First-principles data

Within DFT-PBE, rhombohedral O6 Pb1 Sb2 [#166] is found to have a formation energy of -1.37 eV per atom.

MgGeHf2O6 [R3] was studied in TPSS (remark: doubtful: it includes the strain energy of another functional's geometry), where its formation energy equals -2.82 eV per atom.

rhombohedral B2 N1 P1 [#166] was studied in DFT (LDA), where its formation energy equals 0.76 eV per atom.

monoclinic Ge1 Si1 [#8] was studied in DFT-PBEsol, where its formation energy equals 0.02 eV per atom.

Within DFT-PBEsol, orthorhombic Ge1 O8 Si1 Sn2 [#65] is found to have a formation energy of -1.95 eV per atom.

rhombohedral Cl1 F2 Rb1 [#166] was studied in DFT-PBEsol, where its formation energy equals -1.73 eV per atom.

rhombohedral Cd2 Cl1 P1 [#160] was studied in PBE+D3(BJ), where its formation energy equals -0.39 eV per atom.

Within PBE+U, CsPtCoF5 [Imma] is found to have a formation energy of -2.19 eV per atom.

monoclinic As2 Ga3 P1 [#8] (Cm order) was studied in AM05 (remark: doubtful: it includes the strain energy of another functional's geometry), where its formation energy equals -0.34 eV per atom.

SiSe2 [P63/mmc] was studied in PBEsol+D3, where its formation energy equals -0.03 eV per atom. In experiments on SiSe2 (Ibam), the formation enthalpy is -0.61 eV/atom (298 K, thermochemical tables).

Within SevenNet-l3i5 (machine-learned potential), AgMg2GaS4 [Pmn21] is found to have a formation energy of -0.97 eV per atom.

Within DFT (LDA), Sc2Ge2S5 [P-3m1] is found to have a formation energy of -1.27 eV per atom.

hexagonal Br5 Mg4 P1 [#189] was studied in DFT-PBE, where its formation energy equals -1.25 eV per atom.

Within PET-OMAD-S (machine-learned potential), NaAuCl2 [Amm2] is found to have a formation energy of -0.77 eV per atom.

monoclinic Bi4 K2 S7 [#15] was studied in MS2 (remark: doubtful: it includes the strain energy of another functional's geometry), where its formation energy equals -0.61 eV per atom.

MgGeO3 [I4/mcm] was studied in DFT-PBE, where its formation energy equals -1.85 eV per atom. Experimentally, MgGeO3 (phase not stated) has a formation enthalpy of -1208.3 kJ/mol (298 K).

MgZn2O3 [P3m1] (P3m1 order with 33% unlike pairs) was studied in DFT (LDA), where its formation energy equals -2.01 eV per atom.

Within DFT-PBE, cubic Co1 Pd1 [#221] is found to have a formation energy of 0.18 eV per atom.

orthorhombic Al4 As3 Sb1 [#25] was studied in PET-MAD-S 1.6 (machine-learned potential), where its formation energy equals -0.50 eV per atom.

Pb2TiNbO6 [P4/mmm] was studied in SevenNet-l3i5 (machine-learned potential), where its formation energy equals -2.12 eV per atom.

NaAgSe [P4/nmm] was studied in DFT-PBEsol, where its formation energy equals -0.60 eV per atom.

orthorhombic Mo1 Si1 [#65] was studied in DFT-PBE, where its formation energy equals -0.04 eV per atom.

orthorhombic Ge2 Ni1 Pt1 [#26] was studied in DFT-PBE (remark: doubtful: it includes the strain energy of another functional's geometry), where its formation energy equals -0.36 eV per atom.

trigonal Al1 Ga1 Sb2 [#156] was studied in PET-OMAD-S (machine-learned potential), where its formation energy equals -0.12 eV per atom.